First-principles data

Calculations on K2SnSeS (space group P21/m) with r2SCAN+rVV10 shifted to the HSE06 gap yield a refractive index at 589 nm nearly parallel to a* of 2.23, an index of refraction along b at a wavelength of 589 nm of 2.53 and a principal refractive index at 589 nm (axis inclined 6° to c) of 2.53. Calculations on WMo2Se2S4 (space group P3m1) with r2SCAN+rVV10 shifted to the HSE06 gap yield a refractive index perpendicular to the c axis at 589 nm of 4.53 and a refractive index n_c at 589 nm of 3.17. Calculations on PrSrIO6 (space group P-31c) with r2SCAN shifted to the HSE06 gap yield a refractive index perpendicular to the c axis at 589 nm of 1.86 and a refractive index n_c at 589 nm of 1.77. With r2SCAN shifted to the HSE06 gap + SOC, we obtain for U2Na2SiO8F2 (space group I4_1/amd) a refractive index perpendicular to the c axis at 589 nm of 1.80 and a refractive index n_c at 589 nm of 1.68. With r2SCAN+rVV10 shifted to the HSE06 gap, we obtain for C18H20O8P2Pb (space group C2) an index of refraction along b at a wavelength of 589 nm of 1.72, a principal refractive index at 589 nm (axis inclined 21° to c) of 1.78 and a n(589 nm) at 31° from the a axis of 1.85. Calculations on CsNpP2O8 (space group P-3) with r2SCAN shifted to the HSE06 gap yield a refractive index perpendicular to the c axis at 589 nm of 1.78 and a refractive index n_c at 589 nm of 1.80. Calculations on Nd(HSeO3)(SeO3)·2H2O (space group P2_12_12_1) with r2SCAN+rVV10 shifted to the HSE06 gap yield a n (E ∥ a, λ = 589 nm) of 1.77, an index of refraction along b at a wavelength of 589 nm of 1.75 and a refractive index n_c at 589 nm of 1.72. Calculations on ScHS (space group P-6m2) with r2SCAN shifted to the HSE06 gap yield a refractive index perpendicular to the c axis at 589 nm of 3.41 and a refractive index n_c at 589 nm of 3.26. With r2SCAN+rVV10 shifted to the HSE06 gap, we obtain for Mg2TeS (space group R3m) a refractive index perpendicular to the c axis at 589 nm of 2.27 and a refractive index n_c at 589 nm of 2.28. Calculations on CeCN2Cl (space group P2_1/m) with r2SCAN shifted to the HSE06 gap yield a principal refractive index at 589 nm (axis inclined 20° to c) of 1.83, an index of refraction at 589 nm for light polarized almost perpendicular to the ac-plane of 1.85 and a n(589 nm) at 9° from the a axis of 2.21. With r2SCAN shifted to the HSE06 gap, we obtain for Mo2Hg2TeO9 (space group P2_1/c) an index of refraction along b at a wavelength of 589 nm of 2.41, a principal refractive index at 589 nm (axis inclined 41° to c) of 2.41 and a n(589 nm) at 38° from the a axis of 2.60. As measured, MgMoO4 (C2/m) has a refractive index of 1.82 (powder, at 589 nm, least principal value, grain immersion in white light). With r2SCAN shifted to the HSE06 gap, we obtain for magnesium molybdate (space group P2/c) a n (λ = 589 nm, E nearly ⊥ ab) of 2.22, an index of refraction along b at a wavelength of 589 nm of 2.26 and a n(589 nm) at 7° from the a axis of 2.27.